Computed values

- YCo3Ga2 (space group Cmmm): r2SCAN meta-GGA atomic volume 15.1 Å^3/atom [measured: YCo3Ga2 (P6/mmm): volume 15.18 Å³/atom (diffraction)]
- Sn2Rh3B (20-21) surface (space group P6/mmm, hexagonal): DFT (PBEsol) surface energy σ 1.57 J m⁻²